## Ge3Sn2C3 (Fmm2)
r²SCAN results
calculated density: 6.215 g/cm3
mean nearest-neighbor separation: 2.123 Å
cell length a: 7.142 Å
b lattice parameter: 7.240 Å
lattice parameter c: 10.15 Å
mean distance between the tin site and the 3 closest atoms: 2.217 Å

## Y3ZnIn2Al3 (P-62m)
GGA-PBEsol results
remark: without LO-TO splitting
highest Γ-point phonon frequency: 263 1/cm

## BiTaO4 (Pnc2)
r²SCAN results
cell volume per atom: 14 Å³ per atom
experimental value: BiTaO4 (Pnna): volume = 13.72 Å³/atom (diffraction)

## VRuPtAu (Pmmm, no. 47), (100)-plane biaxial strain: -3%
r²SCAN results
remark: doubtful; without LO-TO splitting
highest Γ-point phonon frequency: 233 1/cm

## Zn4STe3 (Pmm2)
MS0 results
calculated minimum direct band gap: 1.274 eV

## La2Co4Ge3As (Amm2)
r²SCAN results
cell volume per atom: 17 Å³ per atom

## AuCdAlS3 (Cm, no. 8)
GGA-PBEsol results
calculated minimum direct band gap: 0.409 eV

## zinc-blende MgSe (F-43m), -0.75% biaxial strain in the (110) plane
PBE0 results
calculated band-gap energy: 4.3 eV
experimental value: unstrained MgSe (zincblende, F-43m): band gap = 4.0 eV